Simulation summary

At the HSE06 hybrid DFT level, a freestanding sheet of HgGeTe2 (+1.2% biaxial strain in its plane) (remark: doubtful) shows an E_vac − E_CBM of 4.91 eV.

At the HSE06 hybrid DFT level, elpasolite YLiCs2Cl6 (No. 225) (+2% uniaxial strain along [110]) shows a theoretical band gap of 6.36 eV. Experiment gives unstrained YLiCs2Cl6 (Fm-3m) a band gap of 7.5 eV (estimate from optical spectroscopy).

According to PET-OMat-S (machine-learned potential), GePbCSn (No. 25) has a formation energy of 0.77 eV atom⁻¹.

According to DFT-LDA, SnSi2C3 (I-4m2) (+2.4% biaxial strain in the (001) plane) has a harmonic average of the effective mass of holes over crystal directions of 0.469 m_0, an energy difference ΔE with respect to the unstrained lattice of 14.81 meV atom⁻¹ and an avg. in-plane stress (+ = tension) of 8.273 GPa.

According to DFT (PBE), Co3Ti3SiGe2 (No. 189) has a unit-cell edge length a of 6.167 angstrom, a lattice constant c of 3.683 angstrom, a D_calc of 6.759 g/cm^3 and a nearest-neighbor distance averaged over all atoms of 2.448 angstrom.

According to DFT (PBEsol), a freestanding sheet of SbCl3 has a VBM depth below vacuum of 7.09 eV.

At the GFN1-xTB (tight binding) level, AlIn2P2As (No. 156) shows an elastic stiffness constant C44 of 20.98 GPa, a VRH Poisson's ratio of 0.345, an estimated Vickers hardness (empirical correlation) of 3.277 GPa, a vL (polycrystal) of 4.556 km/s, a speed of sound (shear waves, polycrystal) of 2.214 km/s and a θD^el of 254.7 K.

According to HSE06@PBE, ordered AlAs0.5Sb0.5 (No. 21) (-4.5% uniaxial strain along [100], other dimensions held) has a theoretical band gap of 1.48 eV.

At the DFT (PBEsol) level, yttrium niobium oxide (YNbO4) (No. 4) shows a shortest Nb–neighbor distance in the first coordination shell of 1.922 angstrom and a longest Nb–neighbour distance in the first coordination sphere of 2.175 angstrom.

At the DFT (PBE) level, yttrium tantalum niobium oxide (Y2TaNbO8) (No. 71) shows a formation energy of -3.09 eV atom⁻¹.

At the r2SCAN meta-GGA level, TiTaNb2Ru8 intermetallic (No. 160) shows a D_calc of 11.04 g/cm^3, a nearest-neighbor distance averaged over all atoms of 2.673 angstrom, a unit-cell edge length a of 5.069 angstrom, a lattice constant c of 24.82 angstrom and an average Ru-site bond length (6 nearest neighbors) of 2.534 angstrom.

At the DFT (PBEsol) level, calcium niobium oxide (Ca3NbO4) (No. 221) shows a polycrystalline shear modulus in the Voigt-Reuss-Hill approximation of 89.63 GPa, a polycrystalline Young's modulus (Hill) of 223.9 GPa, an elastic stiffness constant C11 of 302.6 GPa, an elastic stiffness constant C12 of 71.72 GPa, an elastic stiffness constant C44 of 75.62 GPa and a maximum phonon frequency at Γ (simulation cell) of 470.7 cm-1.

According to revPBE+D3, Ga6In2Se5S3 (No. 156) (-0.75% biaxial strain in the (0001) plane) has a theoretical minimum direct energy gap of 0.954 eV.

At the DFT (PBEsol) level, a freestanding sheet of LaOCl shows an average in-plane Young's modulus of the sheet of 93.52 N/m.

At the DFT (PBEsol) level, Fe4RhCo3 (P4/mmm) (at 9 GPa) shows a unit-cell edge length a of 3.963 angstrom, a lattice constant c of 5.660 angstrom, a D_calc of 9.398 g/cm^3, a nearest-neighbor distance averaged over all atoms of 2.418 angstrom, a shortest Fe–neighbor distance in the first coordination shell of 2.400 angstrom and a longest Fe–neighbour distance in the first coordination sphere of 2.952 angstrom.

According to PBE+U, potassium copper manganese oxide (K3CuMnO4) (No. 63) has a mean atomic volume of 17.9 Å³/atom.